DFT results

MoAlB4 in P6/mmm, -2.4% uniaxial strain along [1-100] by PET-OMat-S (machine-learned potential) (remark: without LO-TO splitting) → top zone-centre optical mode 1000 cm⁻¹
HYSe2 in R3m by PBEsol (remark: without LO-TO splitting) → top zone-centre optical mode 1043 cm⁻¹
Nb4CN in Cmmm, on the lattice of Hf4CN by HSE06 (remark: without LO-TO splitting) → top zone-centre optical mode 514 cm⁻¹
Ru4NiPd3P4 in P-43m by PBEsol (remark: without LO-TO splitting) → top zone-centre optical mode 425 cm⁻¹
YCo2Ag in P4/mmm by PBEsol (remark: without LO-TO splitting) → top zone-centre optical mode 226 cm⁻¹
Ga3AlSb4 in Pmm2 by PBEsol (remark: without LO-TO splitting) → top zone-centre optical mode 318 cm⁻¹
EuMnCoP2 in I-4m2 by MACE-MPA-0 (machine-learned potential) (remark: without LO-TO splitting) → top zone-centre optical mode 369 cm⁻¹
Be3ZnSeTe3 in Pm, +2% biaxial strain in the (100) plane by HSE06 (remark: without LO-TO splitting) → top zone-centre optical mode 514 cm⁻¹
LuCuO2 in R-3m by PBEsol (remark: without LO-TO splitting) → top zone-centre optical mode 685 cm⁻¹
In2Al2AsP3 in P-4m2 by PET-OMAD-S (machine-learned potential) (remark: without LO-TO splitting) → top zone-centre optical mode 409 cm⁻¹
SO2 (sulfur dioxide) in P1, at 0.5 GPa by rVV10 (remark: without LO-TO splitting) → top zone-centre optical mode 1213 cm⁻¹; vs experimental value: SO2 (Aea2) at ambient pressure: highest zone-centre phonon 1322 cm⁻¹ (infrared absorption)
LiNbO3-type lithium tantalate, +3% biaxial strain in the (0001) plane by PBEsol (remark: without LO-TO splitting) → top zone-centre optical mode 897 cm⁻¹
HfZrTi2Ni4Ge4 in Pm, +1.12% shear strain between [010] and [001] by r²SCAN (remark: without LO-TO splitting) → top zone-centre optical mode 293 cm⁻¹
Zn2SiSeS3 in P1 by r²SCAN (remark: without LO-TO splitting) → top zone-centre optical mode 513 cm⁻¹
Fr2MoCuI6 in Fm-3m, at 1.5 GPa by HSE06 (remark: not the ground state; without LO-TO splitting) → top zone-centre optical mode 182 cm⁻¹
SnGe6C in P3m1, +2.25% uniaxial strain along [0001] by MACE-MPA-0 (machine-learned potential) (remark: without LO-TO splitting) → top zone-centre optical mode 425 cm⁻¹
MgAlIn2 in I-4m2, +3% biaxial strain in the (001) plane, other dimensions held by r²SCAN (remark: without LO-TO splitting) → top zone-centre optical mode 177 cm⁻¹
Mg2MoO5 in Cmcm by SevenNet-0 (machine-learned potential) (remark: without LO-TO splitting) → top zone-centre optical mode 806 cm⁻¹
Hf2InAlC in P4/mmm by PBEsol (remark: without LO-TO splitting) → top zone-centre optical mode 695 cm⁻¹
NbVB8 in C2/m, at 3 GPa by PBEsol (remark: without LO-TO splitting) → top zone-centre optical mode 903 cm⁻¹
ferroelectric LiNbO3 in R3c, +1% biaxial strain in the (0001) plane by r²SCAN (remark: without LO-TO splitting) → top zone-centre optical mode 885 cm⁻¹; vs experimental value: unstrained LiNbO3 (R-3): highest zone-centre phonon 738 cm⁻¹ (powder, Raman scattering)
HgZn3Se4 in P-43m by Stillinger-Weber (force field) (remark: without LO-TO splitting) → top zone-centre optical mode 325 cm⁻¹
FePt3 in I4/mmm by SevenNet-l3i5 (machine-learned potential) (remark: without LO-TO splitting) → top zone-centre optical mode 160 cm⁻¹
Cu2Al in I4/mmm by SevenNet-0 (machine-learned potential) (remark: without LO-TO splitting) → top zone-centre optical mode 278 cm⁻¹
Fe6ZnGe in P4/mmm, +1.6% biaxial strain in the (001) plane by r²SCAN (remark: without LO-TO splitting) → top zone-centre optical mode 309 cm⁻¹
MgHg4SeTe4 in Imm2, at 2 GPa by PET-OMAD-S (machine-learned potential) (remark: without LO-TO splitting) → top zone-centre optical mode 291 cm⁻¹
K2CaSnS4 in P2/m by PET-OMat-S (machine-learned potential) (remark: without LO-TO splitting) → top zone-centre optical mode 271 cm⁻¹
Ba2ZrTiO6 in Fm-3m by PBEsol (remark: without LO-TO splitting) → top zone-centre optical mode 779 cm⁻¹
Hf3ZrO in Pm-3m by LDA (remark: without LO-TO splitting) → top zone-centre optical mode 481 cm⁻¹
Sn2Ge2SSe3 in Pm by r²SCAN+rVV10 (remark: without LO-TO splitting) → top zone-centre optical mode 258 cm⁻¹
zinc blende gallium nitride in F-43m, at 8 GPa by r²SCAN (remark: without LO-TO splitting) → top zone-centre optical mode 579 cm⁻¹; vs experimental value: GaN (F-43m) at ambient pressure: highest zone-centre phonon 552 cm⁻¹
L12 Pt3Al, -2.4% biaxial strain in the (001) plane by PET-OMAD-S (machine-learned potential) (remark: without LO-TO splitting) → top zone-centre optical mode 238 cm⁻¹